[optB88-vdW] La2Pd4Ge3Si [P-4m2], Ag-on-Pd substitution (Ag(Pd)) (site 1 of 3), 1 in 16 (remark: doubtful: it includes the strain energy of another functional's geometry): substitution energy E_sub = 1.0 eV
[HSE12] Mg2MnSe3 [Imm2], (100) surface, 6.3 Å film (remark: not the ground state): largest single-site spin moment (m_max) = 4.545 Bohr magnetons
[HSE] Sr2CuNi3Sb4 [P-4m2], neutral Ni vacancy (5-fold site), 30-atom cell: electronic density of states near the Fermi level (within about 0.4 eV) = 0.368 states/eV per atom
[PET-MAD-S 1.6 (machine-learned potential)] Sc5Sb4S [I4/mmm] (remark: without LO-TO splitting): highest Γ-point phonon frequency = 290 cm⁻¹
[PET-OMat-S (machine-learned potential)] Hf2Ni2AlSb [I-42d]: bulk modulus K = 127 GPa
[HSE] Nb4V2C3 [P31m], (10-10) surface, 4.6 Å film: electronic density of states near the Fermi level (within about 0.2 eV) = 0.639 states/eV per atom
[r²SCAN] LaRhP [P63/mmc], As-on-P substitution (As(P)), 1 in 8: unit-cell edge length a = 4.138 Å, cell length c = 8.413 Å, mean distance between the dopant and its 3 nearest neighbours = 2.517 Å, ΔV_atom/V_atom = 0.899 %
[HSE] CsK2I2Br [Cmmm]: enthalpy of formation = -1.8 eV/atom
[r²SCAN] Sr2PdAg [Fm-3m], (110) face, 5.3 Å film: average nearest-neighbor distance = 2.991 Å, film thickness measured between the outermost atomic centers = 3.047 Å, shortest interatomic contact = 2.944 Å
[r²SCAN] filled β-Mn-type Mo3Pt2N, (001) face, 5.1 Å film: work function Φ = 4.6 eV
[TASK] Gd2Si2O7 [C2/m], neutral O vacancy (V(O)) (site 3 of 3), 33-atom cell: total magnetic moment per cell = 42 Bohr magnetons, largest single-site spin moment (m_max) = 6.751 Bohr magnetons
[PET-MAD-S 1.6 (machine-learned potential)] FrLiHgSe2 [I-4m2], (100) face, 8.8 Å film: surface energy per unit area = 0.4 J m-2
[GGA-PBEsol] Y2Rh2Zn [C2/c], (010) surface, 10.6 Å film: surface energy per unit area = 1.6 J m-2
[r²SCAN+SOC] In2Te [Cmcm], (100) face, 4.3 Å film (remark: doubtful): electronic density of states near the Fermi level (within about 0.2 eV) = 0.310 states/eV per atom
[HSE] InGaNAs [Cm], (010) face, 7.4 Å film: calculated minimum direct band gap = 0.570 eV
[LAK] InGaAlN3 [Imm2]: V/N = 13 Å³/atom
[r²SCAN] Y3Rh2 [R-3]: electronic density of states near the Fermi level (within about 0.4 eV) = 0.669 states/eV per atom
[r²SCAN] Y3CuPd3Ga4 [Imm2]: electronic density of states near the Fermi level (within about 0.4 eV) = 0.587 states/eV per atom, energy relative to the composition-weighted average of Y3Pd4Ga4 and Y3Cu4Ga4 in their Immm forms = 7.208 meV per atom
[r²SCAN] tetragonal V5Si3, (101) face, 6.3 Å film: electronic density of states near the Fermi level (within about 0.2 eV) = 0.835 states/eV per atom
[MACE-MPA-0 (machine-learned potential)] 2H-GaP, Ti-on-Ga substitution (Ti(Ga)), 1 in 18: substitution energy E_sub = 0.2 eV
[HSE] KNaZnSe2, (001) film, about 8 Å thick (on the ordered crystal's own axes), with Te for the outermost Se: calculated band gap = 2.8 eV
[GGA-PBEsol] W3Mo4 [C2/m], (110) face, 4.3 Å film: electronic density of states near the Fermi level (within about 0.2 eV) = 1.113 states/eV per atom
[LDA] CdO [P63/mmc], (10-11) surface, 8.2 Å film: calculated minimum direct band gap = 0.520 eV [measured: bulk CdO (Fm-3m): smallest direct gap 2.28 eV (100 K, thermoreflectance)]
[r²SCAN] TaMo10 [C2/m], neutral Mo vacancy (site 4 of 5), 33-atom cell: electronic density of states near the Fermi level (within about 0.4 eV) = 0.602 states/eV per atom